hexagonal MnB2 (manganese diboride) [P6/mmm, #191] was studied in BLYP (remark: not the ground state), where its lowest zone-centre optic mode frequency (negative when imaginary) equals 328.8 cm^-1.
Within r²SCAN, rhombohedral Zn2STe [R3m, #160] ([0001] axis strained uniaxially by +1.5%) is found to have a lowest zone-centre optic mode frequency (negative when imaginary) of 56.38 cm^-1.
trigonal Ge5Si [P-3m1, #164] was studied in r²SCAN, where its lowest zone-centre optic mode frequency (negative when imaginary) equals 50.50 cm^-1.
tetragonal perovskite lead(II) titanate was studied in GGA-PBE, where its lowest zone-centre optic mode frequency (negative when imaginary) equals 94.90 cm^-1, its mean high-frequency relative permittivity equals 6.149 and its directionally averaged long-wavelength refractive index equals 2.480. Measurements on it find an electronic permittivity of 6.25 and a refractive index of 2.668 (ceramic, at 633 nm, 300 K, ellipsometry).